First-principles data

| Crystal | Symmetry | Case | Theory | Remark | Result | lab value |
|---|---|---|---|---|---|---|
| β-MoGe2 | I4/mmm | - | GGA-PBE | - | a 3.335 Å; unit cell dimension c 8.286 Å | a = 3.313, c = 8.195 Å (β, X-ray diffraction) |
| monoclinic WMoP₃As | Cm, #8 | neutral vacant W site, 36-atom cell, from the pure elements | GGA-PBE | - | E$_{f}$ 1.88 eV | - |
| tetragonal HfZrGeSiO$_{8}$ | No. 82 | - | GGA-PBE | - | effective mass of electrons 1.64 mₑ | - |
| rhombohedral ordered Mg$_{0.5}$Zn$_{0.5}$O | No. 166 | - | HSE06+D3(BJ) | - | theoretical widest band gap in the vicinity of the Fermi level 4.416 eV; theoretical ε(lowest unoccupied) − ε(highest occupied) 4.416 eV | Mg0.5Zn0.5O (alloy, P63mc): band gap 4.5 eV (film) |
| ZrRe2 | P63/mmc | neutral N interstitial, 36-atom cell | GGA-PBEsol | doubtful: the average over energy may be far from the value at the Fermi level itself, and can even change the other way | average DOS within approximately ±0.4 eV of the Fermi level 0.871 states/eV per atom | - |
| Pt2Mo-type VNi2 | Immm | (001) surface, 7.5 Å film | GGA-PBE | - | vacuum work function 4.92 eV | - |
| HfSeTe | - | arsenic incorporated on the tellurium sublattice in a sheet, dopant: As, 25% | GGA-PBEsol | doubtful | average DOS within approximately ±0.4 eV of the Fermi level 0.274 states/eV per atom | - |
| α-tin(II) oxide | - | 2D slab, 4 layers thick | r2SCAN+rVV10 | - | ionization energy 4.31 eV | SnO (P4/nmm): ionisation energy 4.65 eV (film, p-type, measured in air, photoelectron spectroscopy in air) |
| Al8P4Sb3As | R3m | neutral Sb vacancy, 32-atom cell | PBEsol+D3(BJ) | doubtful | total magnetic moment per cell 0.323 Bohr magnetons; maximum site-projected spin moment 0.028 Bohr magnetons | - |
| PbCl2-type thorium disulphide(001) surface | No. 62 | film thickness 17.1 Å | r2SCAN+D3(BJ) | doubtful: it includes the strain energy of another functional's geometry | surface energy 0.90 J/m² | - |
| wurtzite lithium chloride(11$\bar{2}$0) surface | - | film thickness 5.9 Å | PET-MAD-S 1.6 (machine-learned potential) | - | surface energy 0.25 J/m² | - |
| ZnTe | F-43m | - | Stillinger-Weber (force field) | - | bulk modulus B$_{0}$ 51 GPa | bulk modulus 50 GPa |